[r2SCAN+D3(BJ)-ATM] AgLi5H4At2 (C222, No. 21): E_form = -0.55 eV atom⁻¹
[OFR2] Ag2Pt3Ba (P6/mmm, No. 191): E_form = -0.44 eV atom⁻¹
[r2SCAN meta-GGA] Mo5Nb2Ti (I4/mmm, No. 139): intrinsic resistivity at 300 K = 6.5 μΩ-cm
[HLE17] Pb3GeS3Se (R3m, No. 160), on the lattice of Pb3SnS3Se: calculated energy gap = 1.38 eV
[rVV10] bismuth selenochloride (BiSeCl) (P21/m, No. 11) (remark: without LO-TO splitting): highest Γ-point phonon frequency = 177 cm^-1
[PET-OMAD-S (machine-learned potential)] VNa3S2Se2 (Fmm2, No. 42): Voigt–Reuss–Hill shear modulus = 7.61 GPa, modulus of elasticity (Hill average) = 20.65 GPa, VRH Poisson's ratio = 0.356, speed of sound (longitudinal, polycrystalline) = 3.301 km/s, isotropic aggregate VS = 1.559 km/s, elastic Debye temperature θD = 184.6 K
[DFT (PBEsol)] ZnCsP (P-6m2, No. 187): calculated energy gap = 0.81 eV
[DFT (PBEsol)] ordered Sc0.5Al0.5N (R3m, No. 160), +2% biaxial strain in the (0001) plane: atomic volume = 12.7 Å3/atom
[DFT (PBEsol)] Bi2Mn2Ba (I4/mmm, No. 139): atomic volume = 27.3 Å3/atom
[HSE06 hybrid DFT] PtSrO3 (Cmcm, No. 63) (remark: doubtful): hole effective mass (harmonic mean over directions) = 1.874 m0
[HSE06 hybrid DFT] BiSnIn (Cm, No. 8): atomic volume = 28.4 Å3/atom
[SevenNet-l3i5 (machine-learned potential)] CaKRbH4 (I4mm, No. 107): atomic volume = 20.8 Å3/atom
[HSE06 hybrid DFT] α-zinc diphosphide, +3% shear strain between [001] and [100]: calculated minimum vertical band gap = 2.323 eV; vs expt.: unstrained ZnP2 (P43212): smallest direct gap = 2.46 eV (at an unstated temperature)
[HSE06 hybrid DFT] GaBiO2S (P4mm, No. 99): calculated energy gap = 2.41 eV
[SOGGA] TaIrAu (Imm2): DOS within ~0.2 eV of EF = 0.491 states/eV per atom, mean Fermi velocity ⟨vF⟩ = 4.706 10⁵ m/s, intraband plasma frequency ωp (isotropic average) = 4.482 eV, directionally averaged resistivity–mean free path product = 13.24 10⁻¹⁶ Ω m²
[r2SCAN meta-GGA] W3Ti2 (R-3m, No. 166), +3% biaxial strain in the (0001) plane: minimum optical phonon frequency ω_min at the Γ point (imaginary modes negative) = 138.9 cm^-1